Within GGA-PBE, a neutral O-site vacancy (VO) in a sheet of niobium dioxide (supercell of 36 atoms at an in-plane biaxial strain of +1%) (remark: doubtful) is found to have a work function φ of 6.33 eV. Within LAK, a sheet of carbon (#166) (2 monolayers) (remark: doubtful) is found to have a work function φ of 4.24 eV. In the lab, C (graphene monolayer, P63/mmc) shows a work function of 4.4 eV (monolayer, UPS). Within GGA-PBEsol, the (10-10) surface of Ta2NbN3 (#189) (slab thickness = 9.0 Å) is found to have a work function φ of 4.71 eV. Within LDA, the (110) surface of Ni2MnFe (#123) (slab thickness = 3.7 Å) is found to have a work function φ of 4.53 eV. The (11-20) surface of PtSeTe (P3m1) (11.8 Å film) was studied in GGA-PBEsol, where its work function φ equals 5.01 eV. The (100) surface of RhAuPb4 (I422) (10.4 Å film) was studied in GGA-PBEsol, where its work function φ equals 3.88 eV. Within GGA-PBE, the (0001) surface of C40 niobium disilicide (slab thickness = 4.4 Å) is found to have a work function φ of 4.34 eV. When NbSi2 (P6222) is measured, the work function is 4.2 eV. Within LDA, As substituting for S (AsS) (site 1 of 2) in a sheet of Hf3S5Se (5% As doping) (remark: doubtful) is found to have a work function φ of 6.25 eV. The (010) surface of PtPdZn2 (#63) (slab thickness = 8.1 Å) was studied in GGA-PBEsol, where its work function φ equals 4.67 eV. The (10-10) surface of ScInN2 (#166) (slab thickness = 5.6 Å) was studied in GGA-PBE, where its work function φ equals 4.54 eV. A (11-20) film of NiAl (about 8 Å thick ({110} on the underlying cubic axes), with Sn for the outermost Al) was studied in rev-vdW-DF2, where its work function φ equals 4.66 eV. The (100) surface of marcasite-type nickel diarsenide (slab thickness = 9.3 Å) was studied in GGA-PBEsol, where its work function φ equals 4.78 eV. Within PBE+D3(BJ), a sheet of Mo2SeTe3 (Pm) (1 layer) (remark: doubtful) is found to have a work function φ of 4.40 eV. Within LDA, the (010) surface of FeNiB2 (Pmn21) (5.1 Å film) is found to have a work function φ of 4.60 eV. Within GGA-PBE, the (11-20) surface of NiAs-type nickel bismuthide (slab thickness = 6.2 Å) is found to have a work function φ of 4.13 eV. The (001) surface of B11 ZrAg (P4/nmm) (6.5 Å film) was studied in LDA, where its work function φ equals 4.17 eV.